DFT results

Ag1 Al6 Co4 Rh1 (space group I4/mmm, No. 139) by AM05 (remark: doubtful: it includes the strain energy of another functional's geometry) => formation energy from the elements -0.55 eV per atom
Pb1 Se1 Sn1 Te1 (space group Pmc21, No. 26) by HSE06 hybrid DFT (remark: doubtful: it includes the strain energy of another functional's geometry) => formation energy from the elements -0.41 eV per atom
Bi2 Se2 Te1 (space group Immm, No. 71) by vdW-DF-C09 (remark: doubtful: it relaxed to a cell whose proportions differ from the given one's by over 8%) => formation energy from the elements -0.23 eV per atom [expt.: Bi2 Se2 Te1 (R-3m): formation enthalpy -128 kJ/mol]
K2 Mg3 Na2 P4 Zn1 (space group Fmm2, No. 42) by GGA-PBEsol => formation energy from the elements -0.57 eV per atom
Au2 La1 Pd3 (space group P6/mmm, No. 191) by SCAN (remark: doubtful: it includes the strain energy of another functional's geometry) => formation energy from the elements -0.71 eV per atom
Ba1 O6 Sr5 (space group P-62m, No. 189) by r2SCAN meta-GGA => formation energy from the elements -2.85 eV per atom
Pb1 Se6 Sn2 Ta3 (space group P-62m, No. 189) by r2SCAN meta-GGA => formation energy from the elements -0.70 eV per atom
Pd3 Ta1 (space group P63/mmc, No. 194) by optB88-vdW => formation energy from the elements -0.44 eV per atom [expt.: Pd3 Ta1 (I4/mmm): formation enthalpy -144.4 kJ/mol, or -0.3742 eV/atom (direct synthesis calorimetry at 1473 K)]